First-principles data

At the DFT-r2SCAN level, a (0001)-oriented surface of β-Sn$_{3}$N$_{4}$ (film 5.2 angstroms in thickness) shows an ionization energy of 5.82 eV. As measured, Sn3N4 (Fd-3m) has an ionisation energy of 5.9 eV (film).

At the DFT-PBEsol level, a B atom occupying a Si lattice site (site 4 of 4) in SnSi$_{4}$C$_{3}$Ge$_{2}$ in Cm, No. 8 (site fraction 1/12) shows a density of states within about 0.4 eV of the Fermi level of 0.124 states/eV per atom.

According to DFT-PBE, a (110)-oriented surface of Nowotny–Juza LiCdAs (film 11.2 angstroms in thickness) has an electron affinity of 3.84 eV.

According to MACE-MPA-0 (machine-learned potential), ordered In0.5Ga0.5AlSe3 in P1, #1 has a shear modulus (Hill average) of 17.98 GPa, a Young's modulus (Hill average) of 44.61 GPa, a highest zone-centre vibration of the computed cell of 380.7 cm⁻¹, an energy of mixing from GaAlSe3 and InAlSe3 in the Cc structure of 2.485 meV/atom, a Poisson's ratio (Hill average) of 0.240 and a longitudinal speed of sound in a polycrystal of 3.480 km/s.

According to PBE+D3(BJ), a two-dimensional crystal of In$_{2}$SeS in P$\bar{3}$m1, No. 164 (1L nanosheet) has a calculated smallest direct gap of 1.855 eV.

At the PET-OMat-S (machine-learned potential) level, AlInPAs in Pm, No. 6 shows an energy of formation of -0.38 eV/atom.

At the PET-OMAD-S (machine-learned potential) level, a (100)-oriented surface of LaPd$_{2}$Sb$_{2}$ in P4/nmm, No. 129 (film 4.7 angstroms in thickness) shows a surface energy of 0.67 J/m2.

According to DFT-PBEsol, a (110)-oriented surface of BC$_{2}$N in P222$_{1}$, No. 17 (film 5.1 angstroms in thickness) has a mean distance to the nearest neighbour of 1.392 Å, a distance between the film's outermost nuclei of 3.907 Å and a shortest distance between two atoms of 1.353 Å.

At the PET-OMat-S (machine-learned potential) level, a Te atom occupying a S lattice site in LaCuOS in P4/nmm, No. 129 (site fraction 1/8) shows a substitution energy of 0.83 eV.

According to DFT-r2SCAN, a (001)-oriented surface of beta-Na$_{3}$SbS$_{4}$ (film 7.1 angstroms in thickness) has a mean distance to the nearest neighbour of 2.545 Å, a distance between the film's outermost nuclei of 6.519 Å and a shortest distance between two atoms of 2.332 Å.

According to EAM (force field), WMo in Cmme, No. 67 has a volume of 15.8 Å³/atom.

At the DFT-PBE level, the neutral O vacancy in ZnLa$_{2}$TiO$_{6}$ in R$\bar{3}$, No. 148 (30 atoms per supercell) shows a calculated widest gap near the Fermi level of 1.328 eV and a calculated gap between filled and empty levels of 1.328 eV. In experiments on undoped ZnLa2TiO6 (P21/c), the band gap is 3.9 eV (powder, diffuse reflectance).

At the DFT (LDA) level, a (11$\bar{2}$0)-oriented surface of LiMoC$_{2}$ in R$\bar{3}$m, No. 166 (film 6.1 angstroms in thickness) (remark: doubtful: it includes the strain energy of another functional's geometry) shows a surface energy of 1.30 J/m2.

According to vdW-DF-C09, a neutral C-on-Si antisite (site 5 of 5) in SnSi5C6 in Cm (24-atom cell) has a calculated widest gap near the Fermi level of 0.702 eV and a calculated gap between filled and empty levels of 0.702 eV.

At the DFT (LDA) level, the neutral In vacancy (site 1 of 4) in In$_{4}$AlPAs$_{4}$ in Cm, No. 8 (30 atoms per supercell) shows a calculated gap between filled and empty levels of 0.000 eV.

At the DFT-r2SCAN level, Y$_{4}$As$_{2}$Se$_{3}$ in P$\bar{6}$m2, No. 187 shows a lattice constant a of 8.554 Å, a lattice constant c of 3.949 Å, a density of 4.926 g/cm³, a mean distance to the nearest neighbour of 2.834 Å and a mean distance from As to its 6 nearest neighbours of 3.162 Å.

At the DFT-PBE level, a (001)-oriented surface of AgCuF$_{4}$ in P2$_{1}$/c, No. 14 (film 11.4 angstroms in thickness) shows a surface energy of 0.11 J/m2.

According to PBE+D3, a (110)-oriented surface of SiO$_{2}$ in I$\bar{4}$, No. 82 (film 6.3 angstroms in thickness) has an electron affinity of 4.64 eV. As measured, SiO2 (amorphous) has an electron affinity of 0.9 eV (298 K).

According to PW91, the neutral Co vacancy in CrFeCoSi in F$\bar{4}$3m, No. 216 (32 atoms per supercell) (remark: doubtful) has a density of states within about 0.4 eV of the Fermi level of 0.932 states/eV per atom, a spin polarisation near the Fermi level of -3.35 %, a net spin moment of the cell of 17.74 μB and a largest spin moment on one atom of 2.195 μB.

According to DFT-PBEsol, the (110) surface of IrCoAl2 in Fm-3m (6.2 Å film) has a mean distance to the nearest neighbour of 2.489 Å, a distance between the film's outermost nuclei of 4.280 Å and a shortest distance between two atoms of 2.442 Å.

According to DFT-PBE, the (11-20) surface of HfZr in P-6m2 (6.4 Å film) has a work function of 3.10 eV.

At the HSE03 level, a (001)-oriented surface of ZrOSe in P2$_{1}$3, No. 198 (film 8.7 angstroms in thickness) shows an ionization energy of 4.98 eV.

At the rev-vdW-DF2 level, PbGe3STeSe2 in Pm shows an energy of mixing from PbGe3SSe3 and PbGe3STe3 in the Pm structure of 0.631 meV/atom.

According to DFT-PBE, a (11$\bar{2}$0)-oriented surface of WC-type NbN (film 13.3 angstroms in thickness) has a work function of 4.05 eV. Experimentally, NbN (phase not stated) has a work function of 3.92 eV.